First-principles data

HSEsol gives MgTaCo₂ [Fm3̄m, No. 225] (fixed MgTaRu₂ cell) a calculated band gap of 0.00 eV.
DD-RSH-CAM predicts that SrSc₂S₃O [Cmc2₁, No. 36] (biaxially strained by +2.25% in the (001) plane) has a calculated band gap of 2.64 eV.
evGW0@r2SCAN gives C₂N₂S₃ [Pnma, No. 62] a calculated band gap of 5.53 eV.
HSE06 gives InPd₂SnBi [C2/m, No. 12] a calculated band gap of 0.00 eV.
DD-r2SCANH gives C₅H₁₁NO₅ [Cc, No. 9] (external pressure of 2 GPa) a calculated band gap of 9.42 eV.
HSE06+D3(BJ) gives Pt₃Se₄Te₂ [Cm, No. 8] (external pressure of 4.5 GPa) a calculated band gap of 0.00 eV.
LDA gives HfB₁₂ [Fm3̄m, No. 225] a calculated band gap of 0.00 eV.
HSEsol gives Hf3Ru2Ni [P4/mmm] a calculated band gap of 0.00 eV.
LDA gives α-Si₃N₄ [P31c, No. 159] ([0001], [112̄0] shear strain component = +3.6%) a calculated band gap of 4.42 eV. Experiment gives unstrained Si3N4 (P31c) an optical gap of 5.6 eV (powder, diffuse reflectance edge).
AK13 gives ZnIn₃AsTe₄ [P1, No. 1] a calculated band gap of 1.50 eV.
AM05 gives TaHf7N4 [P3m1] (-0.8% biaxial strain in the (0001) plane) a calculated band gap of 0.00 eV.
DD-r2SCANH predicts that CaAgTeF [P4/nmm, No. 129] (ε_[001] = +1%, uniaxial) has a calculated band gap of 2.53 eV.
HSE06 gives Cs₃Rb₂CuBiSb [R3m, No. 160] (external pressure of 4 GPa) a calculated band gap of 1.80 eV.
HSE06 gives Li₃AcSb₂ [P3̄m1, No. 164] (fixed Li₃AcBi₂ cell) a calculated band gap of 0.77 eV.
r2SCAN gives Sr₃Sb₂P [P6̄2m, No. 189] a calculated band gap of 0.15 eV.
HSE12s gives Mn4Fe3Ni [I4/mmm] a calculated band gap of 0.00 eV.
HSE06 gives SrAs₂Se₃S [P1, No. 1] (P1 ordering, 41% unlike pairs) a calculated band gap of 1.83 eV.
LAK predicts that CaSbNO₂ [I4/mcm, No. 140] has a calculated band gap of 0.39 eV.
r2SCAN+D4 gives C₇H₈S [P2₁, No. 4] (biaxially strained by +2.4% in the (010) plane) a calculated band gap of 3.80 eV.
optB86b-vdW gives PbHfO3 [P4mm] a calculated band gap of 2.31 eV. In the lab, PbHfO3 (perovskite, Pbam) shows a band gap of 3.4 eV (optical measurement).
HSE06 predicts that V₃Co [Pm3̄n, No. 223] (ε_[110] = +2%, uniaxial) has a calculated band gap of 0.00 eV.
HSE06 gives AgCd2InS4 [I-42m] a calculated band gap of 1.78 eV.
LDA+SOC predicts that Ta₅Hf₃ [P4/mmm, No. 123] has a calculated band gap of 0.00 eV.
HSE06 gives ordered Ag₂Sn₀.₅Si₀.₅S₃ [Cm, No. 8] ([100], [010] shear strain component = +4.5%) a calculated band gap of 0.95 eV.
HSE06@PBE predicts that NaAuO₂ [Cmcm, No. 63] has a calculated band gap of 2.79 eV.
PBEsol+DMFT predicts that Zr₃Pt₂NiGe₃ [P3m1, No. 156] has a calculated band gap of 0.84 eV.
r2SCAN predicts that Ti₄CoNi₃ [Cm, No. 8] (Cm ordering, 25% unlike pairs) has a calculated band gap of 0.00 eV.
HSE06 predicts that MgZn5S6 [C222] has a calculated band gap of 3.60 eV.
HSE12s predicts that NaUO₄ [R3̄m, No. 166] (biaxially strained by +1.2% in the (0001) plane) has a calculated band gap of 0.00 eV.
optPBE-vdW gives WMoRuCo₅ [C2, No. 5] (ε_[010] = -1.6%, uniaxial) a calculated band gap of 0.00 eV.
PBEsol predicts that FeGa5 [I4/mcm] has a calculated band gap of 0.00 eV.
evGW0@r2SCAN predicts that ZnGa₂S₄ [Fd3̄m, No. 227] has a calculated band gap of 2.58 eV.